DFT results

We ran LAK on CoNi2Si3P6 (C2) and found that its theoretical band gap is 0.00 eV.
We ran SCAN+rVV10 on Nb₂CSe₂ (R3̄m) and found that its density of states within about 0.2 eV of the Fermi level is 0.202 states/eV per atom.
We ran HSE06+D3(BJ) on Al₂NP (R3m) and found that its mean electron effective mass is 0.23 electron masses.
We ran GW (G₀W₀@r2SCAN) on trigonal Cs₃Bi₂Br₉ (-1.5% biaxial strain in the (0001) plane) (remark: doubtful: the step to a band edge, which was taken from another method's bands, may not hold here) and found that its theoretical band gap is 4.21 eV. Experimentally, unstrained Cs3Bi2Br9 (layered vacancy-ordered triple perovskite, P-3m1) has an optical gap of 2.58 eV (powder, 300 K, diffuse reflectance).
We ran DFT-r2SCAN on Sb2O5 (C2/c) and found that its lowest optical phonon at the zone centre (negative if imaginary) is 118.0 cm⁻¹.
We ran vdW-DF3-opt1 on BePbSb₂ (I4̄2d) and found that its theoretical band gap is 0.00 eV.
We ran r2SCAN+rVV10 on CaVBr₅Cl (P1) (remark: without LO-TO splitting) and found that its highest zone-center phonon frequency is 296 cm⁻¹.
When TiNbPt₆ (P4/mmm) is calculated with DFT-PBEsol, the lowest optical phonon at the zone centre (negative if imaginary) is 86.65 cm⁻¹, the resistivity from phonons at 300 K (in the basal plane) is 42.39 μΩ cm, the resistivity from phonons at 300 K (along c) is 57.22 μΩ cm, the electron-phonon coupling constant λ is 0.366 and the electrons' mean free path at 300 K is 3.709 nm.
When ordered Al₀.₆Ga₀.₄P₀.₂As₀.₈ (Imm2) is calculated with DFT-r2SCAN (remark: doubtful), the mean electron effective mass is 0.35 electron masses.
We ran PET-MAD-S 1.6 (machine-learned potential) on Ti₂MoGe₂ (C2/m) (remark: without LO-TO splitting) and found that its highest zone-center phonon frequency is 306 cm⁻¹.
When Hf2PdAl3 (R-3m) (on the lattice of Hf2NiAl3) is calculated with DFT-r2SCAN, the mean distance to the nearest neighbour is 2.684 Å and the mean distance from the Pd site to its 6 nearest neighbours is 2.543 Å.
When Zr2VCN (C2) is calculated with DFT-HSE06, the volume is 13.0 Å³ per atom.
We ran DFT (LDA) on VZrS₃Se (Cm) and found that its net magnetic moment is 0.16 μB per atom.
When TiTaWMo (Pm) is calculated with DFT (LDA), the volume is 15.7 Å³ per atom.
We ran DFT-r2SCAN on α-Bi2O3 (P21/c) (+0.8% biaxial strain in the (001) plane) (remark: without LO-TO splitting) and found that its highest zone-center phonon frequency is 545 cm⁻¹.
We ran PBEsol+SOC on ordered Sr₂.₅Ca₀.₅MgAg₂ (I4/mmm) and found that its density of states within about 0.4 eV of the Fermi level is 0.762 states/eV per atom.
We ran DFT (LDA) on Sc2TeSe3 (P1) (-3% biaxial strain in the (010) plane) and found that its energy relative to the unstrained cell is 12.09 meV/atom and its mean in-plane stress, positive in tension is -2.659 GPa.
When ordered Rb₀.₅K₀.₅CaP (P4mm) (on the lattice of RbKCa2As2) is calculated with DFT-r2SCAN, the mean distance to the nearest neighbour is 3.102 Å and the mean distance from the P site to its 4 nearest neighbours is 2.922 Å.
We ran DFT-PBEsol on YPd6Sb (P4/mmm) (remark: without LO-TO splitting) and found that its highest zone-center phonon frequency is 200 cm⁻¹.
When ordered Mg₀.₇₅Zn₀.₂₅Se₀.₂₅Te₀.₇₅ (Cm) (+1.5% biaxial strain in the (100) plane) is calculated with DFT-r2SCAN, the theoretical band gap is 2.15 eV.
We ran DFT-PBEsol on 2H-Si (remark: without LO-TO splitting) and found that its highest zone-center phonon frequency is 503 cm⁻¹. As measured, it has a highest zone-centre phonon of 516 cm⁻¹ (4-layer polytype, powder, Raman at room temperature).
We ran SevenNet-0 (machine-learned potential) on PtCu₂ (C2/m) (remark: without LO-TO splitting) and found that its highest zone-center phonon frequency is 216 cm⁻¹.
When LiMg₂AlSe₄ (I4̄) is calculated with optB88-vdW, the shear modulus (Hill average) is 17.89 GPa, the Young's modulus (Hill average) is 47.15 GPa, the elastic constant C11 is 57.71 GPa, the elastic constant C12 is 37.33 GPa and the elastic constant C13 is 35.49 GPa.
We ran SevenNet-l3i5+D3(BJ) (machine-learned potential) on B₄CO₄ (I4̄) and found that its bulk modulus is 251 GPa.
We ran PET-OMAD-S (machine-learned potential) on BaMg (Pm-3m) (remark: without LO-TO splitting) and found that its highest zone-center phonon frequency is 154 cm⁻¹.
We ran DFT-HSE06 on MgAl₂O₄ spinel (+2% uniaxial strain along [110]) and found that its theoretical smallest direct gap is 7.011 eV.
When RaCaSeTe (R3m) is calculated with r2SCAN+D3(BJ)-ATM, the mean electronic relative permittivity is 5.323, the long-wavelength refractive index (mean over directions) is 2.307 and the birefringence (extraordinary less ordinary index) is 0.027.
We ran rMGGAC on ZnGa2SnN4 (I-4) and found that its theoretical smallest direct gap is 1.435 eV.
We ran HSE12s on MoCu2Ni (P4/mmm) (on the lattice of MoRu2Ni) (remark: without LO-TO splitting) and found that its highest zone-center phonon frequency is 261 cm⁻¹.
We ran DFT-PBEsol on orthorhombic WP and found that its volume is 14.3 Å³ per atom. Experimentally, it has a volume of 14.39 Å³/atom (diffraction).
When Li₃Ti₃Ir₃SnSi₂ (Imm2) (+1.5% biaxial strain in the (100) plane) is calculated with DFT-r2SCAN, the theoretical band gap is 1.18 eV.
When LuBiV₂O₈ (I4̄m2) is calculated with vdW-DF2, the theoretical band gap is 2.70 eV.